Ca4MgAg3 in P4/mmm / HSE / density of states within about 0.4 eV of the Fermi energy 0.632 states/eV per atom
KZnSb in P-6m2, (11-20) facet, d_slab = 11.2 Å / optPBE-vdW / CBM depth below vacuum 3.3 eV
CsCl-type TiRu, La(Ti), 25% La doping / r²SCAN-L / density of states within about 0.4 eV of the Fermi energy 0.533 states/eV per atom
ordered HgSe0.5Te0.5 in P3m1, I(Te) (site 1 of 3), 1-in-9 replacement / r²SCAN / lattice parameter along the a axis 4.546 Å / lattice constant c 22.18 Å / mean distance between the dopant and its 4 nearest neighbours 3.174 Å / relative change in mean atomic volume 1.518 %
Hf2NbSe2Te4 in P3m1, neutral V(Te) (site 4 of 4), 36-atom cell, μi = μi(pure element) / r²SCAN+D3(BJ)+SOC (remark: doubtful: it includes the strain energy of another functional's geometry) / formation enthalpy 3.3 eV
ordered MoSe1.5Te0.5 in Pm, W(Mo) (next to 2 Mo, 5 Se and 1 Te), 1-in-8 replacement / optB86b-vdW / density of states within about 0.4 eV of the Fermi energy 0.306 states/eV per atom
ordered Hf0.8Zr0.2C in I4/mmm, (110) facet, d_slab = 6.9 Å / HSE12s (remark: doubtful: it includes the strain energy of another functional's geometry) / surface formation energy 1.9 J/m^2
NaNb3O8 in Ibam, Ti(Nb) (8-fold site), 1-in-6 replacement / LAK (remark: doubtful: it includes the strain energy of another functional's geometry) / energy of substitution 1.7 eV
Cu5Ge in Cmmm, (100) surface, 3.6 Å film / HSE (remark: doubtful) / density of states within about 0.2 eV of the Fermi energy 0.253 states/eV per atom
Fe3RuAl12 in Amm2 / r²SCAN / median photon energy hν for optical transitions 2.882 eV / mixing energy relative to FeAl3 and RuAl3 in the P42/mnm structure 4.406 meV per atom
ordered Ge0.2Si0.8 in I41/amd, (001) facet, 20.5 Å film with H-terminated surfaces / MS1 / IP 5.0 eV
Si4C3Sn in R3m, neutral Si vacancy (next to 1 C), 32-atom cell / GFN1-xTB (tight binding) / density of states within about 0.4 eV of the Fermi energy 0.138 states/eV per atom
Co4PtAl5 in P4/mmm / PET-OMat-S (machine-learned potential) / lowest ω_opt(Γ) (< 0 if imaginary) 59.36 cm-1
CaLa4Ag5 in P4/mmm, (110) facet, d_slab = 7.8 Å / GGA-PBEsol / density of states within about 0.2 eV of the Fermi energy 1.113 states/eV per atom
HfSeTe in Cm, two-dimensional (2D) nanosheet, 1-layer / r²SCAN+D3(BJ) / IP 5.0 eV
HfTiInN in P-3m1, neutral Hf-on-Ti antisite, 32-atom cell / r²SCAN / mean radial shift ⟨Δr⟩ of the defect's first neighbours (negative if inward) 0.034 Å / maximum atomic displacement in the host lattice 0.061 Å
ordered In0.25Al0.75As0.75Sb0.25 in Cm, (010) facet, d_slab = 6.3 Å / r²SCAN / IP 5.4 eV
RbAgO2 in Pmmm, N(O), 1-in-16 replacement / r²SCAN+D4 / net spin magnetic moment per cell 1 μB / largest single-site spin moment (m_max) 0.808 μB
Y3ScTe8 in C2 / PET-MAD-S 1.6 (machine-learned potential) / enthalpy of formation -1.3 eV/atom
Ruddlesden–Popper Sr3Ti2O7, Ag(Ti), 25% Ag doping / HSE (remark: doubtful: a missing or small moment may come from starting with too little spin, or none) / theoretical largest Eg near the Fermi energy 1.183 eV / theoretical gap between the highest occupied and lowest unoccupied levels 0.000 eV / net spin magnetic moment per cell 0.000 μB / largest single-site spin moment (m_max) 0.001 μB; vs expt.: undoped Sr3Ti2O7 (I4/mmm): band gap 3.14 eV (powder, UV-visible diffuse reflectance)
LiO3 in Imm2, (100) surface, 4.1 Å film / LDA (remark: doubtful: it includes the strain energy of another functional's geometry) / surface formation energy 0.5 J/m^2
SrCO3 in R32 / r²SCAN / mean atomic volume 15 A^3/atom; vs expt.: SrCO3 (Pnma): volume 12.84 Å³/atom (diffraction)
Ti3InN in Pm-3m / HSE / theoretical gap between the highest occupied and lowest unoccupied levels 0.000 eV
Fe4CoPt2Ni in P4mm, (110) facet, d_slab = 5.7 Å / GGA-PBEsol (remark: doubtful) / spin polarisation near the Fermi level -55.65 %
ScAuSn in P63mc, (10-10) facet, d_slab = 7.8 Å / CHGNet 0.3.0 (machine-learned potential) / surface formation energy 0.5 J/m^2
Mg2Al2Se3Te2 in P-3m1, sheet, 2 layers / LDA / electron effective mass 0.30 m₀
ordered In0.6Ga0.4Sb0.2As0.8 in Cm / GGA-PBEsol / mean atomic volume 27 A^3/atom
FeTi2Si2 in P4/mbm, (100) facet, d_slab = 12.0 Å / r²SCAN+rVV10 (remark: doubtful) / surface formation energy 2.7 J/m^2
Zn4Ga5Al2 in C2/m, (100) facet, d_slab = 10.4 Å / N12 / density of states within about 0.2 eV of the Fermi energy 0.336 states/eV per atom
Ti4CuSi4 in C2/m, (010) facet, d_slab = 5.4 Å / SG4 / electron work function 4.0 eV
bcc V / TM / density of states within about 0.4 eV of the Fermi energy 1.642 states/eV per atom
HfMnIrRh in F-43m / GGA-PBEsol / B0 210 GPa